With r2SCAN meta-GGA, we obtain for rhombohedral Lu3O6Sc (R-3) a linear pressure coefficient of Eg of 22.6 meV/GPa, a calculated hydrostatic deformation potential of the gap (dE_g/dlnV) of -3.78 eV, a calculated volume deformation potential of the minimum direct band gap of -3.78 eV and a bulk modulus −V(∂P/∂V) of 167 GPa.
With r2SCAN meta-GGA, we obtain for triclinic Zn3(HPO4)(SeO3)2·H2O (P-1) a linear pressure coefficient of Eg of -45.2 meV/GPa, a calculated hydrostatic deformation potential of the gap (dE_g/dlnV) of 2.63 eV, a calculated volume deformation potential of the minimum direct band gap of 2.78 eV and a bulk modulus −V(∂P/∂V) of 58.2 GPa.
Calculations on K2AuSb (Cmcm) with r2SCAN+rVV10 yield a linear pressure coefficient of Eg of 2.5 meV/GPa, a calculated hydrostatic deformation potential of the gap (dE_g/dlnV) of -0.05 eV, a calculated volume deformation potential of the minimum direct band gap of 0.16 eV and a bulk modulus −V(∂P/∂V) of 19.9 GPa.
Calculations on monoclinic C12H8O2S (P2_1) with r2SCAN+rVV10 yield a linear pressure coefficient of Eg of -186 meV/GPa, a calculated hydrostatic deformation potential of the gap (dE_g/dlnV) of 1.89 eV, a calculated volume deformation potential of the minimum direct band gap of 1.74 eV and a bulk modulus −V(∂P/∂V) of 10.2 GPa.
Calculations on AlWO4 (Cmmm) with r2SCAN+U yield a linear pressure coefficient of Eg of -11.3 meV/GPa, a calculated hydrostatic deformation potential of the gap (dE_g/dlnV) of 2.81 eV, a calculated volume deformation potential of the minimum direct band gap of 0.90 eV, a d ln M/d ln V of 1.01 and a bulk modulus −V(∂P/∂V) of 248 GPa.
Calculations on trigonal CDy2N2O2 (P-3m1) with r2SCAN meta-GGA (remark: 4f levels left out) yield a linear pressure coefficient of Eg of 13.1 meV/GPa, a calculated hydrostatic deformation potential of the gap (dE_g/dlnV) of -1.76 eV, a calculated volume deformation potential of the minimum direct band gap of -1.96 eV and a bulk modulus −V(∂P/∂V) of 135 GPa.
With r2SCAN meta-GGA, we obtain for NaN3 (R-3m) a linear pressure coefficient of Eg of -51.1 meV/GPa, a calculated hydrostatic deformation potential of the gap (dE_g/dlnV) of 1.32 eV, a calculated volume deformation potential of the minimum direct band gap of 0.80 eV and a bulk modulus −V(∂P/∂V) of 25.8 GPa. When NaN3 (C2/m) is measured, the bulk modulus is 17.56 GPa (equation of state).
With r2SCAN+U, we obtain for monoclinic CaMn2O6 (C2/m) a linear pressure coefficient of Eg of -15.2 meV/GPa, a calculated hydrostatic deformation potential of the gap (dE_g/dlnV) of 1.70 eV, a calculated volume deformation potential of the minimum direct band gap of 1.77 eV, a d ln M/d ln V of 0.49 and a bulk modulus −V(∂P/∂V) of 112 GPa.
Calculations on monoclinic Al6F34Na2Sr7 (C2/m) with r2SCAN meta-GGA yield a linear pressure coefficient of Eg of 86.5 meV/GPa, a calculated hydrostatic deformation potential of the gap (dE_g/dlnV) of -6.36 eV, a calculated volume deformation potential of the minimum direct band gap of -5.98 eV and a bulk modulus −V(∂P/∂V) of 73.6 GPa.
Calculations on ZnNiSiO4 (Cmcm) with r2SCAN+U yield a linear pressure coefficient of Eg of 18.9 meV/GPa, a calculated hydrostatic deformation potential of the gap (dE_g/dlnV) of -3.19 eV, a calculated volume deformation potential of the minimum direct band gap of -2.48 eV, a d ln M/d ln V of 0.00 and a bulk modulus −V(∂P/∂V) of 169 GPa.
Calculations on ZnO2 (Pa-3) with r2SCAN meta-GGA yield a linear pressure coefficient of Eg of 11.6 meV/GPa, a calculated hydrostatic deformation potential of the gap (dE_g/dlnV) of -1.90 eV, a calculated volume deformation potential of the minimum direct band gap of -2.35 eV and a bulk modulus −V(∂P/∂V) of 164 GPa. Measurements on ZnO2 (Pa-3) find a bulk modulus of 174 GPa (nanostructure, compression to 36 GPa at room temperature).
With r2SCAN meta-GGA, we obtain for monoclinic CsP2S7V (C2) a linear pressure coefficient of Eg of -22.8 meV/GPa, a calculated hydrostatic deformation potential of the gap (dE_g/dlnV) of 0.30 eV, a calculated volume deformation potential of the minimum direct band gap of 0.37 eV, a d ln M/d ln V of 0.09 and a bulk modulus −V(∂P/∂V) of 13.1 GPa.